First-principles data

Experiment gives TiS3 (P21/m) a = 4.968, b = 3.401, c = 8.81 Å (295 K, powder X-ray diffraction, on the paper's own axes). We ran r²SCAN+rVV10 on TiS<sub>3</sub> (P2<sub>1</sub>/m) and found that its lattice parameter along the a axis is 4.995 Å, its unit-cell parameter b is 3.402 Å and its lattice parameter c is 8.819 Å.
We ran r²SCAN-L on MgMoF<sub>5</sub> (C2/c) (remark: not the ground state) and found that its maximum atom-resolved spin moment is 2.583 Bohr magnetons.
When a gallium-on-platinum substitution (site 3 of 5) in Pt<sub>7</sub>Cu<sub>5</sub> (C2) (1 in 21) is calculated with MACE-MPA-0 (machine-learned potential), the ΔE<sub>sub</sub> is -1.24 eV.
When an AuAg<sub>3</sub>In<sub>8</sub>(111) slab (Pm-3m) (11.4 Å film) is calculated with SevenNet-0 (machine-learned potential), the surface formation energy is 0.38 J/m^2.
When a (10-10) film of AuCu<sub>5</sub> (about 12 Å thick ({11-20} on the underlying hexagonal axes)) is calculated with SOGGA, the vacuum work function is 4.40 eV.
When a HgSnSe(11-20) slab (P3m1) (6.2 Å film) is calculated with HSE06 hybrid DFT, the surface formation energy is 0.09 J/m^2.
When Pt<sub>4</sub>Zn<sub>2</sub>SiGe (Pm) is calculated with r2SCAN meta-GGA, the average DOS within approximately ±0.4 eV of the Fermi level is 0.293 states/eV per atom and the energy relative to the composition-weighted average of Pt<sub>2</sub>ZnSi and Pt<sub>2</sub>ZnGe in their P21/m forms is 11.01 meV per atom.
We ran DFT (PBEsol) on a neutral Pd vacancy (12-fold site) in Pd5SnGe (P4/mmm) (28-atom cell, from the pure elements) and found that its formation energy E<sub>f</sub> is 1.29 eV.